First-principles data

monoclinic SrZrAsPO₈ [Cm]; rMGGAC (remark: doubtful); directionally averaged hole effective mass (harmonic mean): 4.952 m0
monoclinic BaCaH₂O₂At₂ [Cm]; PBEsol; static dielectric constant κ: 9.4
orthorhombic Na₂Pd₃O₄ [Immm], +1% axial strain in the [001] direction; optB88-vdW; calculated energy gap: 0.30 eV
tetragonal BaMn₂Sn₂ [I4/mmm], +1.5% shear, axes [100] and [001]; MACE-MPA-0 (machine-learned potential); energy relative to the unstrained structure: 0.316 meV per atom; shearing stress (τ): 0.254 GPa
Ca3SnTe4 [Pm-3m]; LDA; atomic volume: 30.4 A^3/atom
rhombohedral Pb₂Hg₂SeTe₃ [R3̄m]; HSE06 (remark: doubtful); density of electronic states g(E) within roughly 0.2 eV on either side of the Fermi level: 0.169 states/eV per atom
orthorhombic ZnAlB₄ [Immm]; r2SCAN; density of electronic states g(E) within roughly 0.2 eV on either side of the Fermi level: 0.122 states/eV per atom; Drude plasma energy ħω_p averaged over directions: 7.678 eV; bulk resistivity × MFP, directional mean: 11.20 10⁻¹⁶ Ω m²
L12 TiIr3 [Pm-3m]; TM; E_f: -0.71 eV atom⁻¹
tiemannite (HgSe), biaxial ε∥ = -1%, (111) plane; WC; atomic volume: 28.8 A^3/atom; vs measured: unstrained HgSe (F-43m): volume 27.98 Å³/atom (diffraction)
rhombohedral Ge₂Sn₃ [R3m], biaxial ε∥ = +1.5%, (0001) plane; r2SCAN; εzz (z normal to the (0001) plane): -0.694 %
trigonal Li₃Ag₂AuAt₆ [P31m]; DD-RSH-CAM; calculated energy gap: 2.62 eV
RhPt2Zn [P4/mmm]; r2SCAN; atomic volume: 14.4 A^3/atom
hexagonal SrAgBi [P6₃mc], using the CaAgBi cell parameters; r2SCAN; average nearest-neighbor distance ⟨dNN⟩: 2.983 Å; mean distance d_avg of the 14 nearest atoms from the Sr site: 3.497 Å
orthorhombic MgCdO₂ [Pmmn]; mBJ; average electron effective mass: 0.35 m0
trigonal Ta₂Nb₃CN₄ [P3m1], using the Ta₂W₃CN₄ cell parameters; r2SCAN; ρab (phonon-limited, 300 K): 14.45 μΩ·cm; c-axis resistivity due to electron-phonon scattering at 300 K: 97.73 μΩ·cm; electron-phonon coupling strength λ: 0.211; electronic MFP λe (T = 300 K): 10.95 nm
IrB2 [Pmmn]; HSE06; atomic volume: 9.4 A^3/atom